Sc3BSn [R-3m] was studied in PW91, where its cell volume per atom equals 20.1 Å^3/atom. When Sc3BSn (Pm-3m) is measured, the volume is 19.10 Å³/atom (diffraction).